## Sc2GaAlN4 (#156), -3% biaxial (0001) strain at constant perpendicular cell length
PBEsol results
mean distance to the nearest neighbour: 1.938 Å
shortest distance from Ga to its first shell of neighbours: 1.940 Å
longest distance from Ga to its first shell of neighbours: 1.947 Å

## hexagonal close-packed nickel
LDA results
volume: 10.0 Å³ per atom
experiment: Ni (Fm-3m): volume = 10.94 Å³/atom (diffraction)